DFT results

[DFT (LDA)] Mn-Co compound MnCo2 (space group P-3m1), (0001) surface plane, film 5.9 angstroms in thickness (remark: doubtful): work function = 5.2 eV
[DFT-PBE] LiPt (space group P-6m2), (11-20) surface, 4.1 Å film: mean distance to the nearest neighbour = 2.654 Å, distance between the film's outermost nuclei = 3.271 Å, shortest distance between two atoms = 2.578 Å
[DFT-r2SCAN] ZrN (space group P63/mmc), P substituting for N, 5.56% P: lattice constant a = 3.217 Å, lattice constant c = 5.541 Å, mean distance from the doped site to its 6 nearest neighbours = 2.442 Å, change in volume per atom = 2.889 %
[CHGNet 0.3.0 (machine-learned potential)] Heusler Ni2MnSn (space group Fm-3m), (110) surface, 4.3 Å film: surface energy = 0.7 J/m²
[PBE+D3(BJ)] GaAlPSb, (11-20)-oriented film, film thickness ~8 Å, plane indexed on the ordered lattice, Bi replacing the outermost Sb atoms: computed band gap = 1.1 eV
[DFT-PBEsol] ordered W0.5Mo0.5Se2, neutral tungsten vacancy in a sheet, 36 atoms per supercell: height between the outermost atoms = 3.355 Å, mean outward shift of the defect site's first shell of neighbours = -0.052 Å, largest shift of a host atom = 0.084 Å
[PBE+D3(BJ)] In6Se5S (space group Cm), two-dimensional (2D) nanosheet, 1-layer-thick film: energy of formation = -0.4 eV per atom
[DFT-r2SCAN] 4H diamond (C), (0001) surface plane, 4.1 Å slab, dangling bonds saturated with H: electron affinity = 0.7 eV
[PET-MAD-S 1.6 (machine-learned potential)] PbSiGe18 (space group Pm): energy of formation = 0.0 eV per atom
[DFT-r2SCAN] ordered ZnS0.5Se0.5(11-20) surface (space group R3m), film 7.9 angstroms in thickness (remark: doubtful: it includes the strain energy of another functional's geometry): surface energy = 0.4 J/m²
[PBE+D3(BJ)] 2H-WSSe, two-dimensional (2D) nanosheet, 3L: mean electron mass = 0.59 electron masses
[DFT-PBE] B11 TiCu, neutral titanium vacancy, 32 atoms per supercell: largest shift of a host atom = 0.234 Å
[BLYP] B2 RuTi(110) surface, film 12.9 angstroms in thickness (remark: doubtful: it includes the strain energy of another functional's geometry): surface energy = 1.9 J/m²
[DFT-r2SCAN] SnSi2Ge3 (space group Pmn21), (100) surface, 4.0 Å film, hydrogen-capped: electron affinity = 2.9 eV
[DFT (LDA)] ordered In0.4Al0.6P (space group Cm), neutral aluminum vacancy (site 1 of 2), 30-atom supercell, referenced to the pure elements (remark: doubtful: it includes the strain energy of another functional's geometry): defect formation energy = 5.2 eV
[DFT (LDA)] B4 MgS, neutral sulfur vacancy, +1.6% biaxial (0001) strain, 36-atom supercell, S-rich conditions (remark: doubtful: it includes the strain energy of another functional's geometry): defect formation energy = 4.3 eV
[DFT-PBE] RhCo2NiAl4 (space group P4/mmm): computed band gap = 0.0 eV
[DFT-PBE] SiO2 (space group P6322), arsenic atom occupying an oxygen lattice site (site 2 of 2), 1 in every 24 substituted: net spin moment of the cell = 1 μB, largest spin moment on one atom = 0.298 μB
[PW91] Ga5N2PSbAs (space group Cm) (remark: doubtful): density of states within about 0.4 eV of the Fermi level = 0.090 states/eV per atom
[PET-OMat-S (machine-learned potential)] ScIn2AlGa2N6 (space group Cm): volume = 13 Å³ per atom
[GFN1-xTB (tight binding)] TiO2 (titanium oxide) (space group Pnma), neutral oxygen vacancy (3-fold site), 24 atoms per supercell (remark: doubtful: it relaxed to a cell whose proportions differ from the given one's by over 8%): computed widest gap near the Fermi level = 1.025 eV, computed gap between filled and empty levels = 0.669 eV [experiment: undoped TiO2 (anatase, I41/amd): band gap 3.2 eV]
[DFT-PBEsol] WMo (space group Cmmm), (010) surface, 4.4 Å film: mean distance to the nearest neighbour = 2.570 Å, distance between the film's outermost nuclei = 2.037 Å, shortest distance between two atoms = 2.568 Å
[MACE-MPA-0 (machine-learned potential)] ordered In0.5Ga1.5O3 (space group R3): volume = 11 Å³ per atom
[DFT (LDA)] TiB (titanium boride) (space group Pnma): lattice constant a = 6.012 Å, lattice constant b = 3.010 Å, lattice constant c = 4.493 Å, density = 4.792 g/cm³, mean distance to the nearest neighbour = 2.053 Å, shortest distance between two atoms = 1.789 Å [experiment: a = 6.14, b = 3.06, c = 4.57 Å (polycrystal, Debye-Scherrer X-ray powder diffraction, on the paper's own axes), density 4.56 g/cm³ (orthorhombic, theoretical density)]